Calculated properties

Within r²SCAN, intermetallic BaRhCu2 in R-3m is found to have a formation enthalpy of -0.11 eV per atom.
Within PBEsol, niobium zinc aluminum nitride (Nb4ZnAlN2) in P-6m2 is found to have a volume of 13.9 Å³ per atom.
Within LDA, InGeTe3 in R-3 is found to have a formation enthalpy of -0.18 eV per atom.
chalcopyrite CdGeP2 in I-42d (-1% biaxial strain in the (001) plane) was studied in HSE06 (remark: without LO-TO splitting), where its highest-frequency Γ mode without LO–TO splitting equals 397 cm-1.
Within r²SCAN, Cd3Zn3S2Se4 in P3m1 (-1.6% uniaxial strain along [1-100]) is found to have a volume of 24.4 Å³ per atom.
Within HSE06, strontium palladium platinum hydride (Sr2PdPtH8) in C2/m is found to have an electron effective mass of 0.32 m₀.
NaIF2 in P63/mmc was studied in r2SCAN+D3(BJ), where its calculated bandgap energy equals 0.97 eV.
calcium iridium boride (CaIr3B) in Pm-3m was studied in PBEsol, where its electronic density of states near the Fermi level (within about 0.2 eV) equals 0.384 states/eV per atom, its arithmetic mean of the Voigt and Reuss shear moduli equals 124.3 GPa, its polycrystalline Young's modulus (Hill) equals 313.1 GPa, its Poisson's ratio (Voigt–Reuss–Hill average) equals 0.259, its isotropic aggregate V_P equals 5.137 km/s and its transverse elastic wave velocity in the polycrystal equals 2.929 km/s.
tungsten molybdenum sulfide (WMo3S8) in P-6m2 (+1.12% shear strain between [1-100] and [0001]) was studied in HSE06+D3(BJ) (remark: without LO-TO splitting), where its highest-frequency Γ mode without LO–TO splitting equals 506 cm-1.
Within PBEsol, BaNiO3 in P63mc (-3% uniaxial strain along [11-20]) is found to have a lattice constant a of 5.591 Å, a cell length c of 4.799 Å, a ρ_calc of 6.372 g cm⁻³, a mean NN distance of 2.036 Å, a shortest Ba–neighbor distance in the first coordination shell of 2.719 Å and a maximum distance from Ba to its first-shell neighbors of 3.509 Å. When unstrained BaNiO3 (P63mc) is measured, a = 5.631, c = 4.808 Å (diffraction).
Within HSE06, ZnBiAsSe in R3m is found to have a calculated smallest valence-to-conduction band gap at the same k-point of 0.635 eV and a harmonic mean of the directional hole effective masses of 0.299 m₀.
Cu3Au-type Mn3Pt (+1.2% uniaxial strain along [110]) was studied in HSE06 (remark: doubtful: the cells may differ in a second way, such as a distortion that only some of them made, so their differences needn't come from the stated change; without LO-TO splitting), where its highest-frequency Γ mode without LO–TO splitting equals 260 cm-1.
Within HSE06, aluminum gallium nitride (Al4GaN5) in Immm (-1.2% biaxial strain in the (001) plane) is found to have a calculated bandgap energy of 4.63 eV.
Within HSE06, OsSi4P4 in P1 (+3% uniaxial strain along [010], other dimensions held) is found to have a calculated bandgap energy of 2.18 eV.
intermetallic Sc2ZrTiCu8 in I4/mmm was studied in HSE06, where its calculated bandgap energy equals 0.00 eV.
antifluorite lithium oxide was studied in r²SCAN, where its lattice constant a equals 4.573 Å, its ρ_calc equals 2.075 g cm⁻³, its mean NN distance equals 1.980 Å, its shortest Li–neighbor distance in the first coordination shell equals 1.980 Å and its maximum distance from Li to its first-shell neighbors equals 1.980 Å. In experiments on Li2O (Fm-3m), a = 4.628 Å (antifluorite) and the density is 2013 kg/m³ (298 K).